DFT results

Formula, Symmetry, System, expt., Method, Remark, Result
Ti3VO8, C222, "-3% uniaxial strain along [100], other dimensions held", -, PET-OMat-S (machine-learned potential), -, E_strain 9.575 meV/atom; uniaxial normal stress (compression negative) -8.955 GPa
tetragonal ZrO2, -, -, "ZrO2 (P21/c): bulk modulus 159 GPa (powder, 298 K, synchrotron X-ray diffraction under hydrostatic pressure)", PBE, -, K0 148 GPa
InS, -, "sheet, on the lattice of InSe", -, HSE06@PBE, -, ionization potential 6.65 eV
PbSnCl4, -, "2D sheet, +2% uniaxial strain along the shortest lattice vector", -, HSE06@PBE, -, CBM depth below vacuum 4.13 eV
BiSbS3, #71, at p = 4 GPa, -, rev-vdW-DF2, -, mean atomic volume 22.8 Å3/atom
Pb2SnSSe2, Immm, -1.5% uniaxial strain along [100], -, PET-OMat-S (machine-learned potential), -, E_strain 0.869 meV/atom; uniaxial normal stress (compression negative) -0.650 GPa
Co3In2, #164, -, -, vdW-DF-cx, not the ground state; doubtful, average DOS within approximately ±0.2 eV of the Fermi level 1.236 states/eV per atom
Ge4Se3Te, Pm, -2% biaxial strain in the (001) plane, -, GW (G₀W₀@PBE), -, computed VBM–CBM gap 0.41 eV
Cr2PtO5, #63, -, -, r2SCAN, -, net magnetization 0.00 μB per atom
In5AlAs6, #115, -, -, PET-MAD-S 1.6 (machine-learned potential), without LO-TO splitting, ω_max(Γ) 350 cm⁻¹
Ti2S3Se, #156, -, -, GFN1-xTB (tight binding), doubtful: it relaxed to a cell whose proportions differ from the given one's by over 8%, mean atomic volume 17.5 Å3/atom
Sr2HfRuO6, #12, -, -, vdW-DF2, -, average DOS within approximately ±0.2 eV of the Fermi level 0.331 states/eV per atom; spin polarisation in the vicinity of the Fermi level -99.62 %; maximum site-projected spin moment 1.358 Bohr magnetons